First-principles data

Ni2Ti2N3F3 (R3, no. 146) by SCAN -> largest spin moment on one atom 1.565 μB
TiOCl, isolated sheet, -1.2% biaxial strain in its plane by PBE -> density of states within about 0.2 eV of the Fermi level 0.485 states/eV per atom
cubic LaAlO3 (Pm-3m, no. 221), +1.12% shear strain between [001] and [110] by WC -> calculated band gap 3.40 eV; vs expt.: unstrained LaAlO3 (R-3c): band gap = 5.6 eV (single crystal, optical measurement)
GeSnF2I2, sheet by LDA -> calculated smallest direct gap 1.998 eV
HfTiN2 (P-6m2), -1% biaxial strain in the (11-20) plane by PBE (remark: doubtful) -> mean Fermi velocity 4.288 10⁵ m/s
ZrBr4 (P2/c, no. 13) by rev-vdW-DF2 (remark: doubtful: the k-points may have missed a band edge, or a crossing of bands) -> mean electron effective mass 2.98 m_e
SnS2 (P4_2/nmc, no. 137) by PBE+D3(BJ) (remark: doubtful) -> mean electronic relative permittivity 7.141, long-wavelength refractive index (mean over directions) 2.672; vs expt.: SnS2 (P-3m1): electronic permittivity = 5.7 (along c), refractive index = 2.16 (along c)
Co3Cu4Al5 (Cmm2, no. 35) by PBEsol -> volume 12.8 Å³/atom